{"formula": "monoclinic O2 Si1", "sg": "P21/c, #14", "case": "-1.5% biaxial strain in the (100) plane", "xc": "hybrid DFT (HSE06)", "computed direct band gap [eV]": 7.431, "hole effective mass (harmonic mean over directions) [m_e]": 2.430, "experiment": "unstrained O2 Si1 (P42/mnm): optical gap 8.75 eV (single crystal, 290 K, optical absorption threshold)"}